| Formula | Space group | System | Theory | Remark | Magnetic moment [μB/atom] | experimental value |
|---|---|---|---|---|---|---|
| MnFe | P4/nmm | +1.5% (001) biaxial strain, out-of-plane dimension fixed | DFT (PBEsol) | - | 1.5 | - |
| CoMg5O6 | P3m1 | - | DFT (PBEsol) | - | 0.2 | - |
| CdMnSe2 | P-3m1 | - | DFT (r2SCAN) | not the ground state | 1.2 | - |
| NiFe | R-3m | - | WC | - | 1.6 | Fe0.5Ni0.5 (alloy, Fm-3m): saturation moment per atom 1.69 μB (experimental value quoted from Swartzendruber et al.) |
| Fe2O3 | R-3c | +1% uniaxial strain along [1-100] | DFT (PBE) | - | 0.4 | unstrained Fe2O3 (α (hematite), R-3c): saturation moment per atom 0.002 μB (in a saturating field, along perpendicular to [111], weak ferromagnetic moment of canted antiferromagnet) |
| FePt2Ni | Cmmm | (001) plane strained biaxially by +2% | DFT (PBEsol) | - | 0.0 | - |
| MoAg6 | Fm-3m | - | WC | - | 0.6 | - |
| ordered CrSe0.5Te0.5 | P4mm | uniaxial strain ∥ [100]: +0.8% | rev-vdW-DF2 | - | 0.2 | - |
| TiVO4 | - | atomically thin sheet | DFT (PBEsol) | doubtful | 0.2 | - |
| LaBi2FeO6 | R3 | pressure: 10 GPa | DFT (r2SCAN) | - | 0.5 | - |
| MgTi2O4 | Fd-3m | -1% biaxial strain in the (001) plane | DFT (r2SCAN) | - | 0.3 | - |
| FeCo7 | Pmm2 | - | DFT (LDA) | - | 1.7 | - |
| Ca5V3O12 | P-1 | - | PBE+U | - | 0.1 | - |
| PdPt2Ni2 | Imm2 | - | DFT (LDA) | - | 0.4 | - |
| ZrFe6Ge6 | P6/mmm | - | DFT (r2SCAN) | - | 1.1 | - |
| K3Mo2Cl9 | P6_3/mmc | - | DFT (PBE) | - | 0.3 | - |
| B2 MnZn | Pm-3m | +1.6% (001) biaxial strain, out-of-plane dimension fixed | RPBE | - | 0.0 | - |
| MnCoB2 | Pmn21 | +1.6% uniaxial strain along [100], other dimensions held | DFT (PBE) | - | 0.5 | unstrained Co0.5Mn0.5B (alloy, Pnma): saturation moment per atom 0.4245 μB (VSM) |
| rutile VO2 | P42/mnm | +1.6% biaxial strain in the (100) plane, other dimensions held | DFT (PBEsol) | - | 0.3 | - |
| Ba2CuB6O12 | R-3 | - | DFT (PBEsol) | - | 0.0 | - |
| Fe2Pd | P-6m2 | - | PW91 | - | 1.9 | - |
| FeNiO2 | C2/m | (100) plane strained biaxially by +1% | revPBE | - | 0.0 | - |
| Ru3Ir2Co | C2/m | +1% (100) biaxial strain, out-of-plane dimension fixed | DFT (PBEsol) | - | 0.1 | - |
| FeBi2SnO6 | Cm | - | r²SCAN+rVV10 | not the ground state | 0.4 | - |
| TbLaTe6 | - | sheet, +1.6% biaxial strain in its plane | DFT (PBEsol) | - | 0.8 | - |
| Gd6Cu16Ge7 | Fm-3m | - | PBE+U | - | 1.0 | - |
| LiV4Cr3O12 | P1 | - | PBE+U | - | 0.8 | - |
| KCeTiO4 | P4/nmm | - | DFT (PBEsol) | - | 0.1 | - |
| Gd2CuO4 | I4/mmm | uniaxial strain ∥ [110]: -1% | DFT (PBEsol) | - | 2.0 | - |
| FeNbS4 | P-6m2 | - | revPBE | - | 0.3 | - |
| BaMn2Ga2O6 | I-42m | - | DFT (r2SCAN) | - | 0.0 | - |
| Mn4Bi3As | P-6m2 | fixed Mn4Sb3As cell | revTPSS | - | 1.6 | - |